{"formula": "Nb5Ru", "sg": "P4/mmm", "case": "+2% biaxial strain in the (001) plane, other dimensions held", "xc": "MACE-MPA-0 (machine-learned potential)", "energy relative to the unstrained cell [meV/atom]": 19.80, "mean in-plane stress, positive in tension [GPa]": 8.627}
{"formula": "CuO", "sg": "R3m", "case": "+2.4% biaxial strain in the (0001) plane, other dimensions held", "xc": "DFT-r2SCAN", "mean distance to the nearest neighbour [Å]": 1.952, "shortest distance from O to its first shell of neighbours [Å]": 1.951, "longest distance from O to its first shell of neighbours [Å]": 1.974}
{"formula": "Sr3Tl", "sg": "P4/mmm", "case": "lattice parameters set to Sr3Al values", "xc": "DFT-PBEsol", "bulk modulus [GPa]": 22}
{"formula": "Cu2CdSiS4", "sg": "Pmn21", "xc": "DFT-PBEsol", "volume [Å³ per atom]": 19, "experimental value": "volume = 19.24 Å³/atom (diffraction)"}
{"formula": "Au3CuInBi", "sg": "P3m1", "xc": "PET-OMat-S (machine-learned potential)", "remark": "doubtful: it relaxed to a cell whose proportions differ from the given one's by over 8%", "elastic constant C44 [GPa]": 18.60, "Poisson's ratio (Hill average)": 0.421, "longitudinal speed of sound in a polycrystal [km/s]": 2.408, "transverse speed of sound in a polycrystal [km/s]": 0.889, "elastic Debye temperature [K]": 108.1}
{"formula": "Nb3Mo3SiGe", "sg": "R3", "xc": "DFT-PBEsol", "elastic constant C33 [GPa]": 369.6, "elastic constant C44 [GPa]": 131.0, "Poisson's ratio (Hill average)": 0.275, "longitudinal speed of sound in a polycrystal [km/s]": 6.580, "transverse speed of sound in a polycrystal [km/s]": 3.664, "elastic Debye temperature [K]": 488.1}
{"formula": "Fe5Sn", "sg": "Cmmm", "xc": "DFT-r2SCAN", "density of states within about 0.2 eV of the Fermi level [states/eV per atom]": 0.572, "spin polarisation near the Fermi level [%]": -44.22, "largest spin moment on one atom [μB]": 2.829}
{"formula": "Gd2AgZn", "sg": "P4/mmm", "case": "biaxial ε∥ = -1%, (001) plane", "xc": "DFT-r2SCAN", "magnetic moment [μB per atom]": 3.8}
{"formula": "C26H12F2N2O4", "sg": "P2_1/c", "case": "under 2 GPa", "xc": "HSE06+D3", "calculated smallest direct gap [eV]": 2.313}
{"formula": "FrCu3S2", "sg": "P-3m1", "xc": "PET-MAD-S 1.6+D3(BJ) (machine-learned potential)", "remark": "doubtful: it relaxed to a cell whose proportions differ from the given one's by over 8%", "formation energy [eV per atom]": -0.5}
{"formula": "C13H16Ru", "sg": "P-1", "xc": "PET-OMAD-S+D3(BJ) (machine-learned potential)", "remark": "without LO-TO splitting", "highest zone-center phonon [cm⁻¹]": 3239}
{"formula": "Mn2Zn5Ga", "sg": "Pbam", "xc": "PET-OMat-S (machine-learned potential)", "remark": "without LO-TO splitting", "highest zone-center phonon [cm⁻¹]": 227}
{"formula": "CuCo5", "sg": "Cmmm", "xc": "DFT-PBEsol", "formation energy [eV per atom]": 0.1}
{"formula": "CoAl2TeO8", "sg": "Cmmm", "xc": "DFT-HSE06", "lattice constant a [Å]": 6.107, "lattice constant b [Å]": 6.358, "lattice constant c [Å]": 5.774, "density [g/cm³]": 5.458, "mean distance to the nearest neighbour [Å]": 1.867}
{"formula": "NaPtO6I", "sg": "P312", "xc": "TPSSh", "calculated smallest direct gap [eV]": 3.274}
{"formula": "Rh2AgGe", "sg": "P4/mmm", "case": "P4/mmm order with 33% unlike pairs", "xc": "DFT-HSE06", "calculated band gap [eV]": 0.0}